We ran PET-OMAD-S (machine-learned potential) on hcp Al (space group P63/mmc) and found that its volume is 16.3 Å³/atom. As measured, Al (Fm-3m) has a volume of 16.41 Å³/atom (diffraction).